Simulation summary

1. B1 GaN: WC mean atomic volume 9.5 Å^3/atom [measured: GaN (P63mc): volume = 11.52 Å³/atom (diffraction)]
2. AgInSiSe4 [I-4]: DFT-r2SCAN mean atomic volume 26.0 Å^3/atom
3. SrPbSn₂O₆ [#125]: DFT-PBEsol mean atomic volume 13.4 Å^3/atom
4. SnCdSSe [#10], under biaxial strain of -1.6% in the (001) plane: DFT-r2SCAN mean atomic volume 23.5 Å^3/atom